Q: What does MS1 give for Au3Cu (space group I4/mmm)?
A: The mean atomic volume is 15.6 Å³/atom.
Experiment gives Au3Cu (Pm-3m) a volume of 15.58 Å³/atom (diffraction).

Q: What does PBEsol give for Li2O (space group Pnma) (pressurized to 8 GPa)?
A: The mean atomic volume is 7.0 Å³/atom.
In the lab, Li2O (Fm-3m) at ambient pressure shows a volume of 8.22 Å³/atom (diffraction).

Q: What does r²SCAN give for CoF3 (space group Pm-3m) (remark: doubtful)?
A: The mean atomic volume is 13.7 Å³/atom.
Experiment gives CoF3 (R-3c) a volume of 12.09 Å³/atom (diffraction).

Q: What does SevenNet-l3i5 (machine-learned potential) give for BaAl2Mn2O8 (space group P-3)?
A: The mean atomic volume is 16.6 Å³/atom.

Q: What does r²SCAN give for TiVN2 (space group R-3m)?
A: The mean atomic volume is 9.1 Å³/atom.

Task: estimate the r²SCAN result for Ni4AgPdSn8 (space group C2/m) ((001)-plane biaxial strain: -1%).
Answer: mean atomic volume 19.2 Å³/atom

Task: estimate the r²SCAN result for B19 MoPt.
Answer: mean atomic volume 15.2 Å³/atom

Task: estimate the r²SCAN result for Hf2CoCu3Al2 (space group P3m1).
Answer: mean atomic volume 14.7 Å³/atom

Q: What does rVV10 give for CBr4N2S3 (space group Pna21)?
A: The mean atomic volume is 23.7 Å³/atom.

Task: estimate the WC result for ZrRu2Sn (space group Fm-3m).
Answer: mean atomic volume 16.4 Å³/atom

Q: What does MACE-MPA-0 (machine-learned potential) give for Sn2Ge3SSe4 (space group R3m) ((10-10)-plane biaxial strain: -1.2%)?
A: The mean atomic volume is 24.4 Å³/atom.

Q: What does PBEsol give for InAl3As4 (space group P2/c)?
A: The mean atomic volume is 19.3 Å³/atom.

Task: estimate the r²SCAN result for CV2 (space group Pbcn).
Answer: mean atomic volume 10.8 Å³/atom
In experiments on it, the volume is 10.99 Å³/atom (diffraction).

Q: What does PBEsol give for A15 Nb3Si (space group Pm-3n) (-1.2% biaxial strain in the (111) plane)?
A: The mean atomic volume is 15.9 Å³/atom.
In the lab, unstrained Nb3Si (Pm-3m) shows a volume of 18.79 Å³/atom (diffraction).

Q: What does r²SCAN give for W5Mo4 (space group I4/mmm)?
A: The mean atomic volume is 15.8 Å³/atom.

Q: What does r²SCAN give for CsRbCu2F6 (space group I422) (pressurized to 6 GPa)?
A: The mean atomic volume is 13.5 Å³/atom.

Task: estimate the PBEsol result for willemite-II Si3N4 ((001)-plane biaxial strain: +1%).
Answer: mean atomic volume 9.7 Å³/atom
In experiments on unstrained Si3N4 (P63/m), the volume is 10.39 Å³/atom (200 K, diffraction).

Task: estimate the PBEsol result for PbSrSc4O8 (space group P-31m).
Answer: mean atomic volume 16.3 Å³/atom

Q: What does PBEsol give for NiAgCu5 (space group R3m) ((0001)-plane biaxial strain: -1%)?
A: The mean atomic volume is 11.9 Å³/atom.

Q: What does r²SCAN give for Na2LaSbSe4 (space group P2/m)?
A: The mean atomic volume is 27.1 Å³/atom.

Task: estimate the SevenNet-l3i5 (machine-learned potential) result for Ni4Sn3Sb (space group Pmm2).
Answer: mean atomic volume 17.4 Å³/atom

Task: estimate the PET-OMat-S+D3(BJ) (machine-learned potential) result for HgTe (space group F-43m).
Answer: mean atomic volume 35.2 Å³/atom
Experiment gives it a volume of 33.85 Å³/atom (diffraction).

Task: estimate the WC result for K2AgAuTe2 (space group P-6m2).
Answer: mean atomic volume 31.1 Å³/atom

Q: What does r²SCAN give for MgZnSn2P4O16 (space group C2/m) ((001)-plane biaxial strain: +1.5%)?
A: The mean atomic volume is 11.7 Å³/atom.